Simulation summary

Q: What does PET-MAD-S 1.6+D3(BJ) (machine-learned potential) give for β-gallium selenide (No. 194) (+0.8% equibiaxial strain in (0001)) (remark: without LO-TO splitting)?
A: The top zone-centre optical mode is 300 cm-1.
Experiment gives unstrained GaSe (hexagonal layered (beta), P63/mmc) a highest zone-centre phonon of 306.4 cm⁻¹ (single crystal, Raman scattering).

Task: estimate the vdW-DF result for MoReS<sub>4</sub> (No. 187).
Answer: V/N 19.9 A^3/atom

Task: estimate the HSE result for NiSnO<sub>3</sub> (nickel stannate) (No. 161).
Answer: theoretical lowest direct band-gap energy E<sub>dir</sub> 3.032 eV and maximum local spin moment 1.697 μ_B

Task: estimate the DFT-LDA result for Ag<sub>3</sub>In<sub>4</sub> (No. 139) (-3% equibiaxial strain in (001)).
Answer: DOS near E<sub>F</sub> (about ±0.2 eV) 0.325 states/eV per atom, elastic strain energy 11.93 meV atom⁻¹ and average in-plane stress (σ<sub>xx</sub> + σ<sub>yy</sub>)/2 (tensile > 0) -3.289 GPa